DFT results

[HSE06, as a correction to r2SCAN+rVV10] colquiriite-type CaF6GaLi(10-10) (remark: about 0.5 eV more on a face of like energy): ionisation energy by HSE06 = 10.92 eV, electron affinity by HSE06 at the most stable face = 1.70 eV
[LDA] V8C7 (space group P4332): bulk modulus = 286 GPa
[r²SCAN] hexagonal CDy5Ge3 (space group P6_3/mcm): volume = 22.3 Å³/atom
[r²SCAN] pyrochlore Ge2O7Y2 (space group Fd-3m): volume = 11.1 Å³/atom; vs experiment: Ge2O7Y2 (P43212): volume 13.01 Å³/atom (295 K, diffraction)
[r²SCAN] orthorhombic barium zinc oxide (Ba4ZnO) (space group Cmcm), (110)-oriented surface: work function = 2.43 eV
[r²SCAN] tetragonal Y-Cu-Al compound YCu4Al8 (space group I4/mmm): volume = 15.0 Å³/atom
[r2SCAN+U+rVV10] monoclinic lithium iron chloride (LiFeCl4) (space group P2_1/c): largest atomic moment = 3.89 μB, magnetisation = 0.00 T, lead of parallel spins over the best other order = -4 meV per magnetic atom
[r²SCAN] triclinic iron scandium iridium oxide (FeSc17Ir6O36) (space group P1): theoretical band gap = 1.00 eV
[r²SCAN] tetragonal scandium nickel carbide (ScNiC2) (space group P4/nmm): net moment = 0.00 μB/atom
[r²SCAN] tetragonal Mn-Co-Ga compound MnCo4Ga5 (space group P4/mmm): shear modulus = 76 GPa, Young's modulus = 196 GPa
[r²SCAN] Li3AgZn (space group P21/m), (10-1) surface: surface energy = 0.59 J/m2
[r²SCAN] tetragonal titanium tin antimonide (Ti4SnSb) (space group I4mm): volume = 19.0 Å³/atom
[r2SCAN+rVV10] tetragonal ordered ZnTe0.8S0.2 (space group I-4): density = 5.51 g/cm³, energy above competing phases = 22 meV/atom, cohesive energy = 2.73 eV/atom
[HSE] Li2Nb4O11 (space group C2/c): theoretical band gap = 4.13 eV
[r2SCAN+rVV10] GaSiO3 (space group P-31m): density-of-states mass of the electrons = 0.43 mₑ, density-of-states mass of the holes = 0.89 mₑ, electrons' least distance to the next band, among the states near their edge = 1.83 eV, electron mass in the lightest direction = 0.34 mₑ, electron mass in the heaviest direction = 0.50 mₑ, distance from the electrons' edge to the other spin's = 0.00 eV
[r2SCAN+rVV10] trigonal Cl7TeZr3 (space group P3m1): largest atomic moment = 0.49 μB, magnetisation = 0.00 T, lead of parallel spins over the best other order = -1 meV per magnetic atom